Computed values

## Bi2Ag [P-3m1]
vdW-DF2 results
compression modulus: 36 GPa

## magnesium fluorozirconate [P4/mmm], biaxially strained by +2.4% in the (001) plane
r2SCAN results
E_strain: 14.14 meV/atom
average in-plane stress (tensile positive): 5.339 GPa

## NiAs-type scandium monotelluride, biaxially strained by -1% in the (10-10) plane
r2SCAN results
DOS within ~0.2 eV of EF: 0.770 states/eV per atom
E_strain: 2.105 meV/atom
average in-plane stress (tensile positive): -1.183 GPa

## CoFeC [P2/m], spin-parallel state
HSE06 results
computed band gap: 0.0 eV

## Pd8SbP2 [C2/m]
optPBE-vdW results
computed band gap: 0.0 eV

## MgCu2-type Ni2Sc
AM05 results
volume: 13 Å³ per atom
lab value: volume 13.84 Å³/atom (diffraction)

## Sc2Ba2O5 [Pbam], at a pressure of 8 GPa
HSE06 results
remark: doubtful: two programs disagree under PBEsol
shortest Ba–neighbor distance in the first coordination shell: 2.634 Å

## Mg6Si2NF [Fm-3m], +1.6% biaxial strain in the (111) plane
BLYP results
E_strain: 3.096 meV/atom
average in-plane stress (tensile positive): 1.828 GPa

## Zn8PbHgSe6Te4 [C2]
SOGGA results
volume: 26 Å³ per atom

## Si6H16O4P2 [P-1]
GAM results
computed band gap: 3.7 eV

## SnMn2Ge [I4mm], biaxially strained by +3% in the (001) plane
PBEsol results
volume: 15 Å³ per atom

## Co4FeCr3 [P21/m]
r2SCAN results
volume: 10 Å³ per atom